- orthorhombic AuAgBaSe2 (space group Cmme): LDA calculated band gap 0.62 eV
- Sr2BeP2 (space group Cmc21): revTPSS (remark: doubtful: it includes the strain energy of another functional's geometry) formation energy -0.95 eV per atom
- Sc2YAl2N5 (space group R3m): PBEsol elastic constant C44 141.6 GPa, Poisson's ratio (Hill average) 0.229, longitudinal speed of sound in a polycrystal 9.185 km/s, transverse speed of sound in a polycrystal 5.444 km/s, elastic Debye temperature 816.2 K
- cubic Na3Sb (space group Fm-3m): HSE06 volume 26.2 Å³ per atom [experimental value: Na3Sb (P63/mmc): volume 29.48 Å³/atom (diffraction)]
- 1T-PtS2, -3% isotropic strain within the (10-10) plane: SCAN+rVV10 energy relative to the unstrained cell 12.88 meV/atom, mean in-plane stress, positive in tension -3.490 GPa
- orthorhombic Pd4CoFeTa2 (space group Cmmm): r2SCAN calculated band gap 0.00 eV
- orthorhombic Zn4MgSeTe4 (space group Imm2), uniaxial strain ∥ [001]: +1.2%: LDA energy relative to the unstrained cell 0.502 meV/atom, uniaxial stress, positive in tension 0.509 GPa
- cubic Sn6SiO8 (space group F-43m): MACE-MPA-0 (machine-learned potential) volume 19.0 Å³ per atom [experimental value: Sn6SiO8 (P63mc): volume 18.77 Å³/atom (diffraction)]